Computed values

Within RPA@r²SCAN, Na3H2F (P-3m1, #164) is found to have a ΔEf of -1.2 eV atom⁻¹.

Within r²SCAN+SOC, the Ta-Mo-Au compound TaMoAu2 (Cmmm, #65) (on the lattice of TaMoIr2) is found to have a density of states N(E) averaged over approximately EF ± 0.2 eV of 0.852 states/eV per atom and a Fermi velocity averaged over the Fermi surface of 3.741 10⁵ m/s.

Within PBEsol, InB3Sb4 (Cm, #8) is found to have a volume per atom of 21 Å³/atom.

lithium aluminum disulfide (I-42d, #122) was studied in r²SCAN+rVV10, where its hole effective mass (harmonic mean over directions) equals 0.742 m_e.

Within PET-OMAD-S (machine-learned potential), TiMo3 (P4/mmm) is found to have a stiffness matrix element C44 of 44.05 GPa, a VRH Poisson's ratio of 0.373, an aggregate compressional wave velocity VP of 5.642 km s⁻¹, a polycrystalline shear wave velocity of 2.540 km s⁻¹ and a Debye temperature derived from elastic moduli of 344.1 K.

MgZn7O8 (P3m1) (+1.5% biaxial strain in the (0001) plane) was studied in rigid-ion Morse (force field), where its E_strained − E_unstrained equals 2.663 meV atom⁻¹ and its average of the two in-plane principal stresses (tension taken as positive) equals 2.318 GPa.

Within GW (G0W0@HSE06), scheelite-type barium tungstate (I41/a, #88) (-3% biaxial strain in the (001) plane, other dimensions held) is found to have a calculated minimum direct band gap of 7.615 eV.

Within PBEsol, the barium gallium niobium oxide Ba2GaNbO6 (Fm-3m, #225) (remark: without LO-TO splitting) is found to have a maximum zone-center phonon frequency (no LO-TO splitting) of 767 1/cm.

Within HSE06+BSE, Cs3F2Br (P-3m1) is found to have an index of refraction at 589 nm (excitons included) of 1.719.

Al2In2PAs3 (C2/m, #12) (+1.2% biaxial strain in the (001) plane) was studied in HSE06, where its volume per atom equals 20 Å³/atom.

Within HSE06, CuAgGeS2Te (Cm, #8) (+1.5% biaxial strain in the (010) plane) is found to have a calculated bandgap energy of 1.2 eV.

Within PBEsol, the potassium magnesium tin sulfide K2MgSnS4 (I-42m, #121) is found to have a volume per atom of 24 Å³/atom.

Within r²SCAN, CaMnSi2O6 (R-3) (-3% uniaxial strain along [11-20]) (remark: without LO-TO splitting) is found to have a maximum zone-center phonon frequency (no LO-TO splitting) of 1091 1/cm.

Cd2SiO4 (I-42d) was studied in r²SCAN, where its volume per atom equals 14 Å³/atom.

SrMgS2O8 (R-3, #148) (+1.5% biaxial strain in the (0001) plane) was studied in MACE-MPA-0 (machine-learned potential), where its E_strained − E_unstrained equals 2.261 meV atom⁻¹ and its average of the two in-plane principal stresses (tension taken as positive) equals 1.907 GPa.

NbCo2Zn (Fm-3m) (+2.4% biaxial strain in the (001) plane, other dimensions held) was studied in optB88-vdW, where its density of states N(E) averaged over approximately EF ± 0.2 eV equals 0.671 states/eV per atom, its Fermi velocity averaged over the Fermi surface equals 2.253 10⁵ m/s, its spin polarisation near the Fermi level equals 56.52 % and its maximum local spin moment equals 0.550 Bohr magnetons.

Within r²SCAN, the Zn-Mn-Sn compound ZnMnSn (P4/nmm, #129) (remark: not the ground state) is found to have a volume per atom of 18 Å³/atom.

δ′-NbN (P63/mmc) was studied in SCAN, where its density of states N(E) averaged over approximately EF ± 0.2 eV equals 0.187 states/eV per atom and its Fermi velocity averaged over the Fermi surface equals 4.521 10⁵ m/s.

Al2PBi (I-42d, #122) was studied in AM05, where its hole effective mass (harmonic mean over directions) equals 0.206 m_e.

Within PBEsol, Mg3HgSe4 (R-3m) is found to have a density of 5.807 g/cc, a mean nearest-neighbour (NN) spacing of 2.748 Å, a lattice parameter a of 3.907 Å, a unit cell dimension c of 38.25 Å and an average Hg-site bond length (6 nearest neighbors) of 2.834 Å.

Within PBEsol, Ti2Si2O7 (C2/m, #12) is found to have a volume per atom of 11 Å³/atom.

the barium gold zinc arsenide Ba3Au2Zn2As4 (P-3m1, #164) was studied in revPBE0, where its calculated bandgap energy equals 0.5 eV.

Experiment gives Al2O3 (C2/m) a = 11.854, b = 2.904, c = 5.622 Å (neutron powder diffraction, on the paper's own axes). Experiment gives unstrained Al2O3 (θ, C2/m) a density of 3.56 g/cm³ (293 K). Within r²SCAN, θ-alumina (-2% biaxial strain in the (001) plane) is found to have a lattice parameter a of 11.57 Å, a b-axis length of 2.851 Å, a unit cell dimension c of 5.681 Å, a density of 3.723 g/cc, a mean nearest-neighbour (NN) spacing of 1.773 Å and a shortest Al–X distance (X in the first shell) of 1.739 Å.

Within PBEsol, NaAgGa2O4 (R-3m) (2 + 2 superlattice) is found to have a density of 5.719 g/cc, a mean nearest-neighbour (NN) spacing of 2.028 Å, a lattice parameter a of 3.007 Å, a unit cell dimension c of 74.39 Å, a mean bond length at the Ag site for 2-fold coordination of 2.078 Å and a mean bond length at the Na site for 2-fold coordination of 2.093 Å.